BLYP+D3(BJ) gives a Ca2RbCl5(100) slab (Immm) (6.3 Å film) a calculated energy gap of 4.15 eV.

GGA-PBEsol predicts that a Sn atom occupying an Al lattice site (5-fold site) in Al6AuBa (P4/mmm) (1 in 24) has an energy of substitution of -0.25 eV.

HSE06 predicts that Sn2Pd2Te5Se3 (P1) (remark: doubtful: it includes the strain energy of another functional's geometry) has an enthalpy of mixing ΔH_mix from the P21/c end members PdSnSe4 and PdSnTe4 of 17.17 meV/atom.

rVV10 gives a 2D form of MnS5F (P1) (1 layer) (remark: doubtful) a workfunction of 5.59 eV.

HSE06 gives a ZrTl4Te4(110) slab (C2/m) (16.2 Å film) a surface energy per unit area of 0.24 J/m².

PBEsol+DMFT gives Mn substituting for Sc in LaScAl2 (Fm-3m) (1 in 8) a largest screened d-shell local moment in the paramagnetic phase of 3.878 μ_B and a largest unscreened (instantaneous) d-shell local moment of 3.961 μ_B.

GGA-PBEsol predicts that a Ga2Rh2Sr(100) slab (I4/mmm) (8.6 Å film) has a density of electronic states g(E) within roughly 0.2 eV on either side of the Fermi level of 0.431 states/eV per atom.

GGA-PBEsol predicts that a substitutional Ni dopant (14-fold site) in Cr (Pm-3n) (1 in 32) has an energy of substitution of 0.64 eV.

HISS predicts that a CrBaS2(100) slab (P4/nmm) (9.1 Å film) has an IP of 3.86 eV.

r²SCAN predicts that CuLaMg4 (P-62m) has a density of electronic states g(E) within roughly 0.4 eV on either side of the Fermi level of 0.604 states/eV per atom.

r²SCAN predicts that a neutral Si vacancy in Pt5Y2Si2 (P4/mmm) (36-atom cell, from the pure elements) has an E_f of 2.25 eV.

HSEsol gives the (001) surface of CaAuAl2 (Cmcm) (10.5 Å film) a density of electronic states g(E) within roughly 0.2 eV on either side of the Fermi level of 0.388 states/eV per atom.

r2SCAN+D3(BJ)-ATM predicts that a C atom occupying a P lattice site (8-fold site) in Cd2Sr3P4 (C2/m) (1 in 16) has a total magnetization of the cell of 1 μ_B and a largest single-site spin moment (m_max) of 0.284 μ_B.

HSE06 predicts that a (110) slab of Au3Pt (about 8 Å thick ({100} on the underlying cubic axes), with Ag for the outermost Au) has a calculated energy gap of 0.00 eV.

MACE-MPA-0 (machine-learned potential) predicts that a FeRuLaSi2(100) slab (I-4m2) (8.2 Å film) has a surface energy per unit area of 1.62 J/m².

r²SCAN gives Pt3Ta (Pmmn) a mean atomic volume of 15.6 Å³ per atom. Measurements on it find a volume of 15.39 Å³/atom (diffraction).